formula	symmetry	system	theory	remark	result	measured
MoTe6O6F30	P-1, No. 2	-	r²SCAN+rVV10	-	D_calc 4.44 g/cm³; ΔE vs. competing phases 15 meV/atom; cohesive energy E_c 3.59 eV/atom	-
Al12Si	Im-3, No. 204	-	r2SCAN	-	D_calc 2.71 g/cm³; ΔE vs. competing phases 128 meV/atom; cohesive energy E_c 3.55 eV/atom; electronic density of states at the Fermi level N(E_F) 0.41 per eV per atom	-
Ge4TeSe3	Pmn2_1, No. 31	(1 1 0) slab	r²SCAN+rVV10	-	surface formation energy 0.3 J/m2	-
ThCo2Ni3	Cmmm, No. 65	(0 1 0) slab	RPBE	on the ThNi side of (010), next to Ni and Th	dissociation barrier of adsorbed N2 (RPBE) 1.02 eV; dissociative adsorption barrier of gas-phase N2 (RPBE) 0.10 eV; E_ads(dissociated N2, adjacent fragments, RPBE) -0.99 eV; E_TS for N2 dissociation in RPBE 0.102 eV	-
NaInSb	P-3m1, No. 164	-	r2SCAN	-	volume per atom 32 Å³ per atom	-
RuSi2	Cmce, No. 64	-	r2SCAN	-	G 123 GPa; Young's modulus E 306 GPa	-
Na4SeS	P4/mmm, No. 123	-	HSE06+D3	-	formation energy from the elements -1.3 eV/atom	-
CaNi9Si2	I4_1/amd, No. 141	H(i)	r2SCAN	-	binding energy (BE) of one additional H atom 0.67 eV; excess volume of the cell with one added H atom over the pristine cell 1.9 Å^3; change in total magnetic moment of the cell on adding one H atom 1.37 μ_B	-
As2Te2Se	R-3m, No. 166	-	r²SCAN+rVV10	-	computed energy band gap 0.6 eV	As2Te2Se (amorphous): optical gap = 0.83 eV (298 K, photon energy where absorption coefficient is about 8 cm-1, optical transmission)
YWO4	Cmmm, No. 65	-	r²SCAN+U	-	D_calc 7.13 g/cm³; ΔE vs. competing phases 74 meV/atom	-
PbIn2O5	Cmcm	-	G0W0 with the Wannier-Mott model (from r²SCAN)	with the binding by the Wannier-Mott model	lowest zero-momentum exciton energy E_X (G0W0/BSE) 1.80 eV	-
PdIn31S32	Cm	-	r2SCAN	the magnetic order is undecided	largest local moment 0.49 μ_B; magnetisation μ_0M 0.01 T; energy advantage of parallel spin alignment over the best alternative arrangement 0.0 meV per magnetic atom	-
In2SnO5	Pnma, No. 62	-	r2SCAN	-	net magnetic moment μ 0.0 μB per atom	-
CuIn2AsS2	I-4m2, No. 119	P(i)	r²SCAN, against HSE06's band edges	-	donor level below the CBM 0.55 eV; deepest defect transition level, from the nearer of the VBM and CBM 0.09 eV	-
CuMg2GaS4	I-42m, No. 121	-	r²SCAN+rVV10	-	volume per atom 20 Å³ per atom	-
GdCuSn	P6_3mc, No. 186	-	r2SCAN	-	formation energy from the elements -0.6 eV/atom	-
CaMnGe2O6	C2/c	-	r2SCAN	-	K_0 102 GPa	-
PaIr3	Pm-3m	-	r2SCAN	-	G 138 GPa; Young's modulus E 356 GPa	-
MnN	R3m, No. 160	-	HSE06	-	largest local moment 3.31 μ_B; magnetisation μ_0M 0.00 T; energy advantage of parallel spin alignment over the best alternative arrangement -58 meV per magnetic atom	MnN (θ, tetragonally distorted rocksalt, I4/mmm): ordered moment = 3.3 μB (for Mn, 298 K, neutron powder diffraction)
δ-AuSn	P63/mmc	-	r²SCAN+rVV10	-	volume per atom 23 Å³ per atom	volume = 22.35 Å³/atom (diffraction)
Ca13Ir2	P-1, No. 2	-	r2SCAN	-	K_0 19 GPa	-
Cu8Si	I4/mmm, No. 139	-	r2SCAN	-	net magnetic moment μ 0.0 μB per atom	-
Ba3InN	P4/mbm, No. 127	-	r2SCAN	-	computed energy band gap 0.0 eV	-
C6O3N6	P6_3/m, No. 176	-	HSE06	-	computed minimum vertical gap between the valence and conduction bands 5.37 eV	-
CdGa4Sb4S	R3m, No. 160	Na(i)	a hydrogen-like model (on r²SCAN+rVV10's band mass)	a hydrogen-like estimate	donor level below the CBM 0.01 eV; deepest defect transition level, from the nearer of the VBM and CBM 0.01 eV	-
K2SrNb6Cl18	R-3, No. 148	start: r²SCAN	G0W0@r²SCAN	-	lowest direct r2SCAN+G0W0 bandgap 2.37 eV; E_g,dir − E_g (G0W0 on r2SCAN) 0.00 eV	-
HfTe5	Cmcm	scheme: MBD-FI, parts: layers	HSE06 without dispersion (on r²SCAN+D4's structures)	-	exfoliation energy E_exf at the HSE06 level with no vdW term 0.5 meV Å⁻²	-
Fe2VAl	Fm-3m, No. 225	-	r²SCAN+rVV10	-	D_calc 7.02 g/cm³; ΔE vs. competing phases -60 meV/atom; cohesive energy E_c 4.90 eV/atom	-
AgMg2AlSe4	I-42m	start: HSE06	G0W0@HSE06 with spin-orbit coupling	-	computed energy band gap 3.6 eV	-
sulvanite-type Cu3VSe4	-	Ni(Cu)	the study of a defect (r²SCAN, against HSE06's band edges)	-	formation energy of the defect with the Fermi level at mid-gap, under growth conditions that favour it 0.16 eV	-
DyScPtCu	Pmc2_1, No. 26	-	r2SCAN	-	G 31 GPa; Young's modulus E 84 GPa	-
Li2MnO2	P-3m1	-	r²SCAN+U	-	volume per atom 9 Å³ per atom	volume = 9.38 Å³/atom (diffraction)